DFT results

Crystal & Symmetry & System & Method & Remark & Result & observed \\
\hline
Ta$_6$PdSb & Pm$\bar{3}$, #200 & - & PBEsol & without LO-TO splitting & highest Γ-point phonon frequency 209 1/cm & - \\
Al$_3$Ge & Pm$\bar{3}$m, #221 & - & PET-OMAD-S (machine-learned potential) & - & lowest zone-center optical phonon frequency (negative if imaginary) 82.14 1/cm & - \\
BaCu$_2$Sn$_2$ & C2/m, #12 & - & HSE06 & - & E$_{form}$ -0.39 eV/atom & - \\
Mg$_2$Pb$_2$SSe$_3$ & P3m1, #156 & keeping the Mg$_2$Cd$_2$SSe$_3$ lattice & PBEsol & without LO-TO splitting & highest Γ-point phonon frequency 367 1/cm & - \\
Sn2Si7C & R3m & -0.75% biaxial strain in the (0001) plane & PBEsol & - & mean atomic volume 20.2 A^3/atom & - \\
InS & Pnnm & -0.5% biaxial strain in the (100) plane & r²SCAN & without LO-TO splitting & highest Γ-point phonon frequency 341 1/cm & unstrained InS (Pnnm): highest zone-centre phonon = 317.6 cm⁻¹ (single crystal, 300 K, Raman scattering) \\
KTaO$_3$ & Pm$\bar{3}$m, #221 & +1% [110] uniaxial strain & HSE06 & - & calculated smallest direct gap 4.086 eV & unstrained KTaO3 (Pm-3m): smallest direct gap = 4.35 eV (single crystal, spectroscopic ellipsometry) \\
MnNi$_5$P & P4/mmm, #123 & - & PBEsol & - & E$_{form}$ -0.31 eV/atom & - \\
Ca$_2$InNi$_2$ & Immm, #71 & - & PBEsol & - & E$_{form}$ -0.27 eV/atom & - \\
MoCu & P4/mmm, #123 & keeping the MoIr lattice & r²SCAN & - & DOS near E$_F$ (about ±0.2 eV) 0.825 states/eV per atom; mean Fermi velocity ⟨v$_F$⟩ 4.833 10⁵ m/s & - \\
cubic perovskite CaSnO$_3$ & - & - & rigid-ion Morse (force field) & - & mean atomic volume 12.9 A^3/atom & volume = 10.97 Å³/atom (diffraction) \\
TiNb2CN2 & I4/mmm & - & PBEsol & - & bulk modulus 296 GPa & - \\